Simulation summary

formula  space group  method  formation energy [eV/atom]  experiment
CuLa₃O₂S₃  Pnma  r2SCAN+rVV10  -2.73  -
Sn₃Ce  Pm-3m  r2SCAN+D3  -0.57  formation enthalpy -234.4 kJ/mol (powder, direct calorimetry)
fergusonite NbLaO₄  -  r2SCAN+D3  -3.44  -
YB₄  P4/mbm  r2SCAN+D3  -0.68  formation enthalpy -261.7 kJ/mol (UB4 type, 298 K, reaction calorimetry with Pt)